First-principles data

Crystal  Space group  Case  Functional  Remark  Computed min. direct gap [eV]  observed
ordered LaGa$_{0.5}$Al$_{0.5}$O$_3$  P4/mmm  -  r²SCAN  -  4.130  -
bct Si  I4/mmm  -  HSEsol  doubtful: the step to a band edge, which was taken from another method's bands, may not hold here  0.895  Si (phase not stated): smallest direct gap = 3.4 eV (4.2 K, at the Γ point)
NaTa3O8  Pmmn  +1.2% uniaxial strain along [010]  HSE06@PBE  -  5.080  -
Ta2O5  I4/mmm  -  GGA-PBE  -  1.681  Ta2O5 (Amm2): band gap = 4.0 eV (powder, diffuse reflectance)
ordered BaZr$_{0.5}$Ti$_{0.5}$O$_3$  P4mm  starting from the monoclinic Cm structure  HSE  -  3.913  -
SnSe$_2$  -  2D form  HSE06@PBE  -  1.806  -
WZ InP  -  [0001] axis strained uniaxially by +2%  GW (G0W0 from PBE)  -  0.960  InP (P63mc): band gap = 1.42 eV (nanostructure, 300 K, photoluminescence)
ordered MgS$_{0.5}$Se$_{0.5}$  P3m1  -  GLLB-SC  -  5.099  -
ordered LiTa$_{0.5}$Nb$_{0.5}$O$_3$  R3  -4.5% uniaxial deformation along [11$\bar{2}$0], cell otherwise fixed  GGA-PBEsol  -  3.500  -
YScHf$_2$O$_7$  C2  -  GGA-PBEsol  -  4.568  -
ordered Mg$_{0.25}$Cd$_{0.25}$Zn$_{0.5}$O  P3m1  [1$\bar{1}$00] axis strained uniaxially by -3%  PBE0@PBE  -  2.629  -
Ba$_2$PbO$_4$  Pbam  -  r2SCAN+D3(BJ)  -  2.055  -